| Crystal | Space group | Case | observed | Theory | Remark | Result |
|---|---|---|---|---|---|---|
| hexagonal TiNb | P-6m2 | superlattice with a 3 + 3 repeat | - | r2SCAN+rVV10 | - | calculated band-gap energy 0.00 eV |
| trigonal Cs2MnCdBr6 | P-3m1 | superlattice with a 1 + 1 repeat | - | PET-OMat-S (machine-learned potential) | - | Γ-point frequency of the computational cell's topmost phonon branch 183.1 1/cm |
| B2AsP | P-4m2 | 1 + 1 superlattice | - | DFT (r2SCAN) | - | volume 12.6 Å^3/atom |
| hexagonal Zr6SnPb | P-6m2 | superlattice with a 1 + 1 repeat | - | r2SCAN-L | doubtful: it includes the strain energy of another functional's geometry | ΔEf -0.25 eV per atom |
| orthorhombic PtRhIn4 | Pmmn | superlattice with a 2 + 2 repeat | - | MACE-MPA-0 (machine-learned potential) | - | ΔEf -0.40 eV per atom |
| Zr3CuAuIn | Pmma | 2 + 2 superlattice | - | BEEF-vdW | - | electronic density of states near the Fermi level (within about 0.4 eV) 0.955 states/eV per atom |
| orthorhombic TiNiGe | Pnma | - | - | DFT (PBEsol) | - | volume 13.5 Å^3/atom |
| rhombohedral ZrTaC2 | R-3m | superlattice with a 2 + 2 repeat | - | DFT (r2SCAN) | - | electronic density of states near the Fermi level (within about 0.4 eV) 0.244 states/eV per atom; GH 207.2 GPa; modulus of elasticity (Hill average) 499.2 GPa; ν_VRH 0.205; polycrystalline longitudinal elastic wave velocity vl 7.383 km/s; polycrystalline shear wave velocity 4.499 km/s |
| trigonal Zn2CrWN4 | P3m1 | superlattice with a 2 + 2 repeat | - | PBEsol+DMFT | - | calculated band-gap energy 0.00 eV |
| orthorhombic Rb2Pt3Se2S2 | Fmm2 | superlattice with a 1 + 1 repeat | - | PET-OMat-S (machine-learned potential) | - | ΔEf -0.69 eV per atom |
| tetragonal Ca2Eu2As2O | I4/mmm | superlattice with a 1 + 1 repeat | - | hybrid DFT (HSE06) | - | ΔEf -1.86 eV per atom |
| tetragonal BaPtInGe2 | I4mm | - | - | DFT (LDA) | - | volume 22.3 Å^3/atom |
| tetragonal GaVO4 (gallium orthovanadate) | I-4 | - | - | DFT (PBEsol) | - | GH 8.03 GPa; modulus of elasticity (Hill average) 18.48 GPa; elastic stiffness coefficient c11 31.27 GPa; elastic stiffness coefficient c12 -15.96 GPa; elastic stiffness coefficient c13 5.88 GPa; elastic stiffness coefficient c33 36.43 GPa |
| monoclinic YSF (yttrium sulfide fluoride) | C2/m | - | YSF (P63/mmc): volume = 19.88 Å³/atom (diffraction) | hybrid DFT (HSE06) | - | volume 19.4 Å^3/atom |
| CsRbZn2Sb2 | P-3m1 | - | - | SCAN+rVV10 | - | CBM effective mass 0.04 mₑ |
| GeSe2 | I-42d | - | GeSe2 (P21/c): band gap = 2.74 eV (at an unstated temperature) | hybrid DFT (HSE06) | - | calculated band-gap energy 2.69 eV |